Calculated properties

Formula	Space group	Case	experiment	Functional	Remark	top zone-centre optical mode [1/cm]
Al$_4$GaInN$_6$	Cm	-	-	PET-OMAD-S+D3(BJ) (machine-learned potential)	without LO-TO splitting	772
tungsten disulfide	P6$_3$/mmc	-	highest zone-centre phonon = 438.3 cm⁻¹ (powder, 300 K, infrared reflectance)	PBE+D3(BJ)	without LO-TO splitting	440
calcite-type cadmium carbonate	-	-3.6% (10$\bar{1}$0) biaxial strain	unstrained CdCO3 (R-3c): highest zone-centre phonon = 1393 cm⁻¹ (powder, Raman at ambient conditions)	r2SCAN	without LO-TO splitting	1424
SnSi$_{11}$	P$\bar{4}$m2	+1% (001) biaxial strain	-	r2SCAN	without LO-TO splitting	497